Computed values

compound	symmetry	system	functional	remark	theoretical band gap E_g [eV]	experiment
CaCuBi	P63mc	-	DFT-HSE06	doubtful	0.22	-
Ca₂TeF₂	P3̄m1	-0.5% isotropic strain within the (112̄0) plane	DFT-HSE06	-	2.43	-
cotunnite-type tin(II) chloride	-	-	evGW@r2SCAN	-	4.33	band gap 3.9 eV (300 K, diffuse reflectance)
KRbCd₂Ir₂Cl₁₂	C2	-	DFT-HSE06	-	3.81	-
silver(I) dicyanamide	Pnma	external pressure of 2 GPa	DFT-HSE06	-	4.96	-
CoRh₂Se₂S₂	Imma	-	DFT-PBEsol	-	0.00	-
titanium trisulphide	P2₁/m	+3.6% shear, axes [100] and [010]	LC-ωPBE	-	5.72	unstrained TiS3 (P21/m): band gap 1.3 eV
Mg₂Pb₃SSe₄	R3m	-	DFT-HSE06	-	1.25	-
Ga₂B₄N₃P₃	P3m1	-	HSEsol	-	0.00	-
C₄S₆	P2₁/c	external pressure of 6 GPa	r2SCAN+D3(BJ)	-	1.13	-
TaNbZr2Ti4As4	Amm2	-	DFT (LDA)	-	0.00	-
Pd20AgAu3	I4/mmm	-	HSEsol	-	0.00	-
GaAl3N4	C2/m	-	DFT-HSE06	-	4.62	Al0.75Ga0.25N (alloy, wurtzite, P63mc): band gap 5.25 eV (film, 300 K, deep-UV photoluminescence)
CaLa₃Ni₂Si₂	P1	constrained to the CaLa₃Pt₂Si₂ lattice	DFT-HSE06	-	0.00	-
Sn₂BiNbO₆	R3	+4.5% axial strain along [112̄0] at fixed cross-section	mBJ	-	2.37	-
Y₃GaSe₄S₂	P1	+3.6% isotropic strain within the (001) plane	PBE0	-	3.08	-
Y₂Rh₂Co	Immm	external pressure of 15 GPa	DFT (LDA)	-	0.00	-
In₃Te₂S₂	C2/m	constrained to the Sc₃Te₂S₂ lattice	DFT-PBEsol	-	0.00	-
Au₃Ni₄In₂	C2/m	ε_biax = +2% in the (001) plane, all other strains zero	DFT-HSE06	-	0.00	-
Hf₂STe₃	C2/m	-	r2SCAN+D3(BJ)	-	0.00	-
MgHg₄S₅	P3m1	-	DFT-HSE06	-	0.75	-
Nb₃CrN₃	Immm	-	DFT-HSE06	-	0.00	-
NaLiCuF₆	P3̄1c	-	PBEsol+U	-	0.00	-
In₃AlP₂Sb₂	Amm2	-	PBE0	-	1.30	-